Crystal, Space group, System, Theory, Remark, Result, experiment
IrRh3, Pmmm, -, LDA, -, cell volume per atom 13.4 Å³/atom, -
BaZnO2, "Cmcm, #63", -, SevenNet-l3i5+D3(BJ) (machine-learned potential), -, cell volume per atom 15.8 Å³/atom, BaZnO2 (P3121): volume = 17.00 Å³/atom (diffraction)
GaAl2Sb3, "Imm2, #44", -, r2SCAN, -, cell volume per atom 29.3 Å³/atom, -
FeAlGe, "P4/nmm, #129", +6.75% shear strain between [110] and [001], PBEsol, -, frequency of the lowest Γ-point optical mode (negative values denote imaginary frequencies) 151.2 1/cm, -
LiRhSe2, P-3m1, -, PET-OMat-S (machine-learned potential), -, isotropic shear modulus μ (Hill approximation) 29.14 GPa; Young's modulus E in the Hill approximation 74.25 GPa; elastic stiffness c11 124.6 GPa; elastic stiffness c12 42.25 GPa; elastic stiffness c13 36.11 GPa; elastic stiffness c33 55.95 GPa, -
Hf3S4Te2, "C2/m, #12", -, HISS, -, average DOS within approximately ±0.2 eV of the Fermi level 0.026 states/eV per atom, -
CaAgCdSi2, I-4m2, -, MACE-MPA-0 (machine-learned potential), -, elastic stiffness c44 28.03 GPa; isotropic Poisson ratio (VRH) 0.312; polycrystalline longitudinal sound velocity 4.575 km/s; S-wave velocity of the polycrystalline material 2.393 km/s; θD from the mean sound velocity 291.4 K, -
SrSiAsP, I212121, -, r2SCAN, doubtful, effective mass of electrons 0.40 m0, -
MnFe2Ga3, "Cmmm, #65", -, PBEsol, -, formation enthalpy -0.11 eV atom⁻¹, -
Bi4S3, R-3m, -, LDA, -, calculated bandgap 0.00 eV, -
CdAg, "I41/amd, #141", -, r2SCAN, -, "average DOS within approximately ±0.2 eV of the Fermi level 0.264 states/eV per atom; orientationally averaged unscreened plasma frequency 8.875 eV; intraband plasma energy for polarisation parallel to the basal plane 9.119 eV; Drude plasma frequency for light polarized along c 8.365 eV; product of resistivity and electron mean free path, averaged over directions 9.437 10⁻¹⁶ Ω m²; ρ0λ within the basal plane 9.164 10⁻¹⁶ Ω m²", -
1T-TiS2, -, -, HSE12s, -, calculated min. direct gap 1.316 eV, -